DFT results

Formula	Symmetry	Theory	Average volume per atom [Å³ per atom]	experimental value
Mg(HSeO$_{3}$)$_{2}$·4H$_{2}$O	C2/c	r2SCAN+rVV10	10.2	-
intermetallic Y$_{4}$Ni$_{3}$Pd	Pm	r2SCAN meta-GGA	20.7	-
platinum phosphide PtP$_{2}$	Pnnm	r2SCAN meta-GGA	16.1	PtP2 (Pa-3): volume = 15.40 Å³/atom (diffraction)
Tl2TiTe3O12	C2	r2SCAN meta-GGA	14.4	-